First-principles data

Crystal; Symmetry; Case; observed; Method; Remark; Result
B₄P₃Sb; P3m1; +1% uniaxial deformation along [11̄00]; -; PBEsol+D3(BJ); -; volume 13 Å³/atom
CsZnCuSe₂; Cmme; -; -; DFT (PBEsol); -; static dielectric constant 11
rhombohedral Bi₂Se₃; -; -1.5% uniaxial deformation along [0001]; unstrained Bi2Se3 (rhombohedral tetradymite, R-3m): band gap 0.22 eV (10 K, luminescence); HSEsol; -; computed band gap 0.6 eV
RbKO; P42/mmc; -; -; GW (G₀W₀@HSE06); -; computed smallest direct gap 3.402 eV
Tl₂SBr₂Cl₄; I4/mmm; -; -; LC-ωPBE; -; computed band gap 6.9 eV
WHfZrO6; P312; -; -; PET-OMat-S (machine-learned potential); -; bulk modulus 192 GPa
TiTa₃C₂; P3m1; -; -; r2SCAN meta-GGA; -; computed band gap 0.0 eV
Be₂Cd₂ZnTe₅; R3m; -; -; HSE06 hybrid DFT; -; formation energy -0.5 eV/atom
Ti₂ZrS₄Se₂; P3m1; -; -; optPBE-vdW; -; formation energy -1.4 eV/atom
PdCu₃; Cmcm; -; PdCu3 (Fm-3m): band gap 0 eV (a metal, no gap); r2SCAN meta-GGA; -; computed band gap 0.0 eV
EuVNiAs₂; I4̄m2; -; -; PBEsol+U; -; magnetic moment 1.6 μB/atom
Ti₃Ni; Pm3̄n; -; -; DFT (PBEsol); -; density of states within about 0.2 eV of the Fermi level 1.321 states/eV per atom
ScAg₅; P4/mmm; -; -; vdW-DF2; -; density of states within about 0.2 eV of the Fermi level 0.506 states/eV per atom
W2SiGe3; Amm2; -; -; r2SCAN meta-GGA; -; "density of states within about 0.2 eV of the Fermi level 0.161 states/eV per atom; Drude plasma energy (mean over directions) 2.551 eV; resistivity times mean free path, ρλ (mean over directions) 53.13 10⁻¹⁶ Ω m²"
GaAl5Sb5As; Cm; -; -; PET-OMAD-S (machine-learned potential); -; "shear modulus (Hill average) 29.27 GPa; Young's modulus (Hill average) 74.17 GPa; Poisson's ratio (Hill average) 0.267; Vickers hardness (empirical estimate) 4.420 GPa; longitudinal speed of sound in a polycrystal 4.573 km/s; transverse speed of sound in a polycrystal 2.579 km/s"
CaZnGeH; P4/nmm; -; -; r2SCAN meta-GGA; -; resistivity at 300 K 23 μΩ cm
RbMgBi; P4/nmm; -; -; B1WC; -; volume 35 Å³/atom
InSe; C2/m; +0.75% biaxial strain parallel to (100); unstrained InSe (hexagonal layered): smallest direct gap 1.4 eV; DSH; -; computed smallest direct gap 2.369 eV
beta-Nb₂C; P3̄1m; -; -; DFT (PBEsol); -; "density of states within about 0.2 eV of the Fermi level 0.470 states/eV per atom; energy relative to the P-3m1 structure -7.68 meV/atom"
ScZn₃InO₆; R3m; -; -; MACE-MPA-0 (machine-learned potential); -; "shear modulus (Hill average) 46.24 GPa; Young's modulus (Hill average) 124.0 GPa; elastic constant C11 203.7 GPa; elastic constant C12 121.3 GPa; elastic constant C13 77.46 GPa; elastic constant C33 208.0 GPa"
Ba₃GaO; Pm3̄m; -; -; SevenNet-l3i5 (machine-learned potential); -; volume 33 Å³/atom
K₃Sr₃P₂Sb; P6̄2m; -; -; PET-OMAD-S (machine-learned potential); -; volume 32 Å³/atom
Pt₂Cu₂AsPS₄; Cm; -; -; DFT (PBEsol); -; volume 17 Å³/atom
ordered Ge₀.₁₂₅Si₀.₈₇₅; P4̄m2; -; -; r2SCAN meta-GGA; without LO-TO splitting; highest zone-center phonon 509 cm-1
Hf₂Mo; P4/mmm; in the Ta₂Mo lattice; -; r2SCAN meta-GGA; -; computed band gap 0.0 eV
Au₂AgSn₃In₂; P4̄m2; -; -; r2SCAN meta-GGA; -; formation energy 0.1 eV/atom
Au₂ZnSnTe₄; I4̄; in the Au₂ZnGeTe₄ lattice; -; DFT (PBEsol); -; lowest optical phonon at the zone centre (negative if imaginary) 15.63 cm⁻¹
TiRuNiZn; Pmmm; -; -; DFT-LDA; -; volume 12 Å³/atom
Zr₂PbAsTe₂; P4̄m2; -; -; r2SCAN+D3(BJ); -; formation energy -0.8 eV/atom
Rb₂AgAuTe₂; P6̄m2; -; -; MACE-MPA-0 (machine-learned potential); -; "elastic constant C44 8.75 GPa; Poisson's ratio (Hill average) 0.272; longitudinal speed of sound in a polycrystal 2.718 km/s; transverse speed of sound in a polycrystal 1.521 km/s; elastic Debye temperature 153.0 K"
Sb₂Se₂Te; R3m; -2% uniaxial deformation along [0001]; -; rVV10; -; "energy relative to the unstrained cell 1.358 meV/atom; uniaxial stress, positive in tension -0.730 GPa"
Hf₂MnIr; I4/mmm; -; -; r2SCAN meta-GGA; -; density of states within about 0.4 eV of the Fermi level 0.230 states/eV per atom